First-principles data

r²SCAN predicts that Sr2MgBi2 (space group Cmc21) has a volume of 36.0 Å³ per atom.
PBEsol predicts that SrTaP<sub>2</sub>O<sub>8</sub> (space group C2/m) ((001) plane strained biaxially by -1%) has a volume of 13.4 Å³ per atom.
r²SCAN predicts that TaV<sub>3</sub>N<sub>4</sub> (space group Cmm2) has a volume of 9.1 Å³ per atom.
PBEsol predicts that HfVCS (space group P-6m2) has a volume of 12.7 Å³ per atom.
optPBE-vdW predicts that CrMn<sub>2</sub>Ni (space group P4/mmm) (remark: doubtful) has a volume of 12.0 Å³ per atom.
PBEsol gives Cd<sub>4</sub>ZnSe<sub>2</sub>Te<sub>3</sub> (space group R3m) a volume of 30.4 Å³ per atom.
PBEsol predicts that Ba<sub>2</sub>CN<sub>2</sub>I<sub>2</sub> (space group C2/m) has a volume of 28.8 Å³ per atom.
PET-OMAD-S (machine-learned potential) gives In<sub>2</sub>AlSb<sub>3</sub> (space group Cmc2<sub>1</sub>) a volume of 32.6 Å³ per atom.
r²SCAN gives ScAlB2N4 (space group Pm) a volume of 8.8 Å³ per atom.
LDA gives Mg<sub>2</sub>In (space group Pmmn) a volume of 22.4 Å³ per atom.
PET-OMat-S (machine-learned potential) predicts that Sr<sub>4</sub>Ir<sub>2</sub>Pt<sub>2</sub>C<sub>3</sub>N (space group Fmmm) has a volume of 19.8 Å³ per atom.
optPBE-vdW predicts that Na<sub>2</sub>Mg<sub>2</sub>AsSb (space group P4mm) has a volume of 25.5 Å³ per atom.
r²SCAN gives Rb<sub>3</sub>ClI<sub>2</sub> (space group P-3m1) a volume of 45.3 Å³ per atom.
LDA predicts that SrGa<sub>2</sub>P<sub>2</sub> (space group P6<sub>3</sub>/mmc) has a volume of 21.2 Å³ per atom.
PBEsol gives KH<sub>2</sub>I (space group Pmmn) a volume of 30.9 Å³ per atom.
r²SCAN+D3(BJ) gives AgTlSe<sub>2</sub> (space group R-3m) a volume of 22.9 Å³ per atom. Measurements on AgTlSe2 (P-31m) find a volume of 28.01 Å³/atom (diffraction).
PBEsol predicts that CaZn<sub>3</sub>SSe<sub>3</sub> (space group P3m1) has a volume of 24.0 Å³ per atom.
PBEsol predicts that L12 TaCo<sub>3</sub> has a volume of 11.6 Å³ per atom. Experimentally, it has a volume of 12.36 Å³/atom (diffraction).
HSE12s gives Au<sub>2</sub>SnSb (space group R-3m) ((11-20) plane strained biaxially by +0.75%) a volume of 23.2 Å³ per atom.
PBEsol gives Ru<sub>3</sub>CoNi<sub>2</sub> (space group Pmmm) a volume of 11.9 Å³ per atom.
LDA predicts that PdCu<sub>4</sub>Sb (space group F-43m) has a volume of 13.2 Å³ per atom.
MS-B86bl predicts that manganese(II) hexafluorotitanate (space group Fm-3m) (uniaxial strain ∥ [111]: -1%) has a volume of 16.2 Å³ per atom.
GFN1-xTB (tight binding) predicts that In<sub>2</sub>AlGaP<sub>3</sub>As (space group Cm) has a volume of 23.9 Å³ per atom.
LDA predicts that Nowotny–Juza lithium zinc phosphide has a volume of 14.7 Å³ per atom. In experiments on it, the volume is 16.08 Å³/atom (diffraction).